| formula | symmetry | system | method | result | measured |
|---|---|---|---|---|---|
| GaScIn2O6 | R3 | - | MACE-MPA-0 (machine-learned potential) | elastic constant C44 63.57 GPa; highest zone-centre vibration of the computed cell 597.8 cm⁻¹; energy of mixing from GaIn3O6 and GaSc3O6 in the R3 structure 12.95 meV/atom; Poisson's ratio (Hill average) 0.315; longitudinal speed of sound in a polycrystal 6.411 km/s; transverse speed of sound in a polycrystal 3.333 km/s | - |
| Sb2SSeI2 | Pmc2_1 | - | DFT-LDA | hole mass (harmonic mean over directions) 0.658 m_e | - |
| KBiS2 | R-3m | - | HSE06@PBE | theoretical smallest direct gap 2.435 eV | KBiS2 (alloy, Fm-3m): band gap = 1.23 eV (diffuse reflectance) |
| TaNb5N6 | Cm | Sn substituting for Nb (Sn_Nb) (site 1 of 5), sublattice concentration 1/15 | DFT (PBEsol) | density of states within about 0.4 eV of the Fermi level 0.247 states/eV per atom | - |
| Cd2Zn3S4Te | R3m | (11-20) surface plane, thickness t = 6.1 Å | DFT (PBE) | ionization potential 5.61 eV | - |
| Sn3SiO8 | Cmmm | N substituting for O (N_O) (next to 1 Si and 2 Sn), sublattice concentration 1/16 | DFT (PBEsol) | lattice constant a 6.558 Å; lattice constant b 6.572 Å; lattice constant c 6.184 Å; mean distance from the doped site to its 3 nearest neighbours 2.016 Å; change in volume per atom 0.939 % | - |
| InAlAsSb | Pmm2 | Cd substituting for Al (Cd_Al), 25% Cd-doped | r2SCAN meta-GGA | theoretical widest gap near the Fermi level 0.234 eV; theoretical gap between filled and empty levels 0.000 eV | - |
| C14 Laves phase YRe2 | - | - | DFT (PBE) | formation energy -0.22 eV/atom | formation enthalpy = -32.45 kcal/mol, or -0.4691 eV/atom (298 K) |